1. skippenite (Bi2TeSe2) (R-3m): HSE06 hybrid DFT theoretical bandgap energy 1.20 eV [experiment: Bi2TeSe2 (alloy, R-3m): band gap 0.25 eV (ARPES at 10-80 K)]
2. SrThN2 (R-3m): HSE06 hybrid DFT theoretical bandgap energy 1.90 eV
3. beta-disilver selenide: HSE06 hybrid DFT theoretical bandgap energy 0.00 eV [experiment: band gap 0.15 eV (β, orthorhombic, bulk)]
4. Zn2PN3 (Cmc21): HSEsol theoretical bandgap energy 4.28 eV [experiment: band gap 3.7 eV (powder, diffuse reflectance)]
5. SrHfP2 (R-3m): HSE06 hybrid DFT theoretical bandgap energy 0.00 eV
6. 2H-SnS2 (P-3m1): HSE06+D3 theoretical bandgap energy 2.19 eV [experiment: band gap 2.22 eV (hexagonal, 300 K)]
7. CuZn2BO4 (I-42m): HSE06 hybrid DFT theoretical bandgap energy 1.78 eV
8. K4NaTa5O15 (Pmm2): r2SCANh theoretical bandgap energy 3.50 eV
9. B3 aluminium antimonide: HSE06 with spin-orbit coupling theoretical bandgap energy 1.54 eV [experiment: band gap 1.65 eV (indirect)]
10. Ba2SiTe4 (P2_1/m): G0W0 with spin-orbit coupling theoretical bandgap energy 2.30 eV
11. Sc3SiS2 (Immm): GGA-PBEsol theoretical bandgap energy 0.00 eV
12. KIrSe2 (P-3m1): G0W0 with spin-orbit coupling theoretical bandgap energy 1.81 eV
13. Sc2SiS (Cmcm): HSE06 hybrid DFT theoretical bandgap energy 0.00 eV
14. Tl2Sn2S3 (C2/c): HSE06 hybrid DFT theoretical bandgap energy 1.38 eV
15. RbNaTa2O6 (Fm-3m): HSE06 hybrid DFT theoretical bandgap energy 3.61 eV
16. beta-Mn-type Mo3Co2N: r2SCAN meta-GGA theoretical bandgap energy 0.00 eV
17. Na5AuAs2 (P63/mmc): r2SCAN+rVV10 theoretical bandgap energy 0.58 eV
18. BaGdO2 (R-3m): HSE06 hybrid DFT theoretical bandgap energy 0.00 eV
19. LiBiSi2O6 (C2/c): HSE06 hybrid DFT theoretical bandgap energy 5.10 eV
20. InGa2P3 (Imm2): evGW0 theoretical bandgap energy 2.29 eV
21. TlScMo2O8 (P-3m1): HSE06 hybrid DFT theoretical bandgap energy 4.58 eV
22. Sc2CI2 (R-3m): HSE06+D3 theoretical bandgap energy 0.56 eV
23. CuCd2(PO4)2 (P-1): r2SCAN+U theoretical bandgap energy 1.86 eV
24. CdSiAsP (Cc): r2SCAN meta-GGA theoretical bandgap energy 1.46 eV